Computed values

BN (boron nitride) in No. 42, 2D form, 1 layer; rev-vdW-DF2; ΔHf -1.3 eV atom⁻¹
Pt₃ZnO₆ (platinum zinc oxide) in No. 65; WC (remark: doubtful: it includes the strain energy of another functional's geometry); ΔHf -0.9 eV atom⁻¹
ThRh₂Si₂ (thorium rhodium silicide) in No. 139; DFT-PBEsol; ΔHf -1.1 eV atom⁻¹
intermetallic PtAu₂Ga₃ in No. 5; DFT-PBEsol; ΔHf -0.3 eV atom⁻¹
NbWS₂Se₂ in No. 6; r2SCAN+rVV10 (remark: doubtful: it includes the strain energy of another functional's geometry); ΔHf -1.0 eV atom⁻¹
Hf₃ZrSn₄S₈Se₈, 2D form; DFT-PBE; ΔHf -0.9 eV atom⁻¹
intermetallic BaSn₅ in No. 191; rVV10 (remark: doubtful: it includes the strain energy of another functional's geometry); ΔHf -0.3 eV atom⁻¹
CdTiO₃ (cadmium metatitanate) in No. 155; MACE-MPA-0 (machine-learned potential); ΔHf -2.3 eV atom⁻¹ [observed: CdTiO3 (phase not stated): formation enthalpy = -1231.8 kJ/mol (298 K)]
BaTl2 in P63/mmc; DFT (LDA) (remark: doubtful: it includes the strain energy of another functional's geometry); ΔHf -0.5 eV atom⁻¹
MgO in Fm-3m; PW91; ΔHf -2.8 eV atom⁻¹ [observed: formation enthalpy = -601.2 kJ/mol (from enthalpy of combustion of the metal)]
CsRbSnBr₆ (cesium rubidium tin bromide) in No. 216; DFT-PBE; ΔHf -1.3 eV atom⁻¹
Tl₂SrPbI₆ (thallium strontium lead iodide) in No. 12; AM05; ΔHf -1.3 eV atom⁻¹
In2BrI in Amm2; DFT-r2SCAN (remark: doubtful: it includes the strain energy of another functional's geometry); ΔHf -0.7 eV atom⁻¹
MgTiSnO5 in Cmc21; DFT (LDA); ΔHf -2.8 eV atom⁻¹
Hf4Zr2C5N in Cm; vdW-DF-C09 (remark: doubtful: it includes the strain energy of another functional's geometry); ΔHf -1.3 eV atom⁻¹
ferroelectric orthorhombic zirconium(IV) oxide; r2SCAN+rVV10; ΔHf -3.8 eV atom⁻¹ [observed: ZrO2 (phase not stated): formation enthalpy = -3.73 eV/atom (298 K)]
Li₂CuTeS₃I in No. 8; DFT-PBE; ΔHf -0.6 eV atom⁻¹
ScAl2Ru3 in P-3m1; PET-MAD-S 1.6 (machine-learned potential); ΔHf -0.7 eV atom⁻¹
Nb2AsP in Cm; PET-OMat-S (machine-learned potential); ΔHf -0.8 eV atom⁻¹
ordered Sc₀.₅In₀.₅N in No. 166; DFT-PBE; ΔHf -0.8 eV atom⁻¹
In2AlGaS6 in R3; DFT-PBEsol; ΔHf -0.7 eV atom⁻¹
ordered Sc₀.₆Ga₀.₄N in No. 139; DFT-PBEsol; ΔHf -1.3 eV atom⁻¹
rutile titanium(IV) oxide; DFT-r2SCAN (remark: doubtful: it includes the strain energy of another functional's geometry); ΔHf -3.3 eV atom⁻¹ [observed: formation enthalpy = -945 kJ/mol (rutile, 298 K)]
ordered W₀.₅Mo₀.₅N in No. 25; DFT (LDA) (remark: doubtful: it includes the strain energy of another functional's geometry); ΔHf -0.8 eV atom⁻¹
ordered Ta₀.₅Nb₀.₅C in No. 123; DFT-PBEsol; ΔHf -0.7 eV atom⁻¹
CaZn₂Si₂ (calcium zinc silicide) in No. 44; DFT-PBE; ΔHf -0.2 eV atom⁻¹
MgCdZn₄O₆ (magnesium cadmium zinc oxide) in No. 143; DFT-PBEsol; ΔHf -1.6 eV atom⁻¹
α-tin(II) oxide; DFT (LDA); ΔHf -1.5 eV atom⁻¹ [observed: formation enthalpy = -285.8 kJ/mol (298 K, Barin thermochemical tables)]
Al₃As₂Sb in No. 156; DFT (LDA) (remark: doubtful: it includes the strain energy of another functional's geometry); ΔHf -0.3 eV atom⁻¹
Hg₃Sb₂S₂Cl₈ in No. 12; rVV10; ΔHf -0.8 eV atom⁻¹
W₃MoSeS₅Te₂ in No. 6; PBE+D3(BJ); ΔHf -0.7 eV atom⁻¹
C54 titanium disilicide in No. 70; DFT-r2SCAN (remark: doubtful: it includes the strain energy of another functional's geometry); ΔHf -0.5 eV atom⁻¹ [observed: formation enthalpy = -170 kJ/mol, or -0.59 eV per atom (give or take 0.029, by high-temperature calorimetry)]